First-principles data

Q: What does rev-vdW-DF2 give for orthorhombic SiCN₂H₅BrCl₂ (Pmm2) (at 1 GPa)?
A: The mean atomic volume is 14.3 Å^3/atom.

Q: What does PW91 give for monoclinic Pd₄GeSi₃ (Pm)?
A: The mean atomic volume is 15.6 Å^3/atom.

Q: What does BLYP give for epsilon-Cu₃Sn (Pmmn) (-3% uniaxial strain along [001])?
A: The mean atomic volume is 15.6 Å^3/atom.
Measurements on unstrained Cu3Sn (Pmmn) find a volume of 14.05 Å³/atom (diffraction).

Q: What does PBEsol+D3(BJ) give for tetragonal PbF₄ (I4/mmm)?
A: The mean atomic volume is 14.2 Å^3/atom.
When it is measured, the volume is 14.48 Å³/atom (diffraction).

Q: What does DFT (PBE) give for orthorhombic In₂Ga₂AlN₅ (C222)?
A: The mean atomic volume is 13.1 Å^3/atom.

Q: What does optB88-vdW give for orthorhombic BaSrTi₂O₆ (Pmm2)?
A: The mean atomic volume is 12.6 Å^3/atom.

Task: estimate the DFT (PBEsol) result for pyrite-type RuS₂ (Pa3̄) (at 9 GPa).
Answer: mean atomic volume 13.9 Å^3/atom
As measured, RuS2 (Pa-3) at ambient pressure has a volume of 14.72 Å³/atom (diffraction).

Task: estimate the DFT (PBE) result for SnSi7 (P-43m) (+1% biaxial strain in the (001) plane).
Answer: mean atomic volume 22.4 Å^3/atom

Q: What does PET-OMAD-S (machine-learned potential) give for cuprostibite (Cu₂Sb)?
A: The mean atomic volume is 15.8 Å^3/atom.
Measurements on it find a volume of 16.28 Å³/atom (diffraction).

Q: What does PET-MAD-S 1.6 (machine-learned potential) give for orthorhombic MgZn₂O₃ (Imm2) (-1% uniaxial strain along [010])?
A: The mean atomic volume is 11.8 Å^3/atom.

Q: What does PET-MAD-S 1.6 (machine-learned potential) give for Ni2GeSi (P21) (+1% biaxial strain in the (001) plane) (remark: doubtful: it relaxed to a cell whose proportions differ from the given one's by over 8%)?
A: The mean atomic volume is 12.2 Å^3/atom.

Q: What does TPSS give for trigonal PtNi₃GeSi (P3m1)?
A: The mean atomic volume is 12.5 Å^3/atom.

Task: estimate the DFT (PBE) result for trigonal MnFeTe₂ (P3̄m1) (+0.5% uniaxial strain along [0001]).
Answer: mean atomic volume 19.8 Å^3/atom

Q: What does DFT (PBEsol) give for monoclinic CoAu₂Ag (C2/m) (-0.8% uniaxial strain along [100])?
A: The mean atomic volume is 15.5 Å^3/atom.

Q: What does DFT (PBEsol) give for monoclinic BaSO₃ (P2₁/m)?
A: The mean atomic volume is 15.9 Å^3/atom.

Q: What does DFT (PBEsol) give for monoclinic ScAlO₃ (Cm) (-1.2% uniaxial strain along [001])?
A: The mean atomic volume is 11.1 Å^3/atom.
When unstrained ScAlO3 (Pnma) is measured, the volume is 9.30 Å³/atom (diffraction).

Task: estimate the PET-OMat-S (machine-learned potential) result for Co3Ni3Cd2C2 (P4mm) (+0.5% biaxial strain in the (110) plane).
Answer: mean atomic volume 11.4 Å^3/atom

Task: estimate the r2SCAN meta-GGA result for trigonal Si₂GeSn (P3m1) (+0.8% biaxial strain in the (11-20) plane).
Answer: mean atomic volume 24.1 Å^3/atom

Task: estimate the DFT (PBE) result for tetragonal K₂TaNbO₆ (P4mm).
Answer: mean atomic volume 13.2 Å^3/atom

Q: What does PBE+D3(BJ) give for LiAgBrI (R3m)?
A: The mean atomic volume is 24.7 Å^3/atom.

Q: What does PET-MAD-S 1.6 (machine-learned potential) give for hexagonal TaPbSe₂ (P6̄m2) (at 1 GPa)?
A: The mean atomic volume is 24.4 Å^3/atom.
As measured, TaPbSe2 (P-6m2) at ambient pressure has a volume of 23.96 Å³/atom (diffraction).

Task: estimate the DFT (PBEsol) result for monoclinic Au₄N₃Cl₃ (C2) (+1% uniaxial strain along [010]).
Answer: mean atomic volume 18.8 Å^3/atom

Q: What does EDIP (force field) give for 2H-SiC (P6₃mc) (started as wurtzite)?
A: The mean atomic volume is 10.4 Å^3/atom.
Measurements on it find a volume of 10.34 Å³/atom (diffraction).

Q: What does r2SCAN+rVV10 give for rhombohedral PbSiCSn (R3m)?
A: The mean atomic volume is 19.9 Å^3/atom.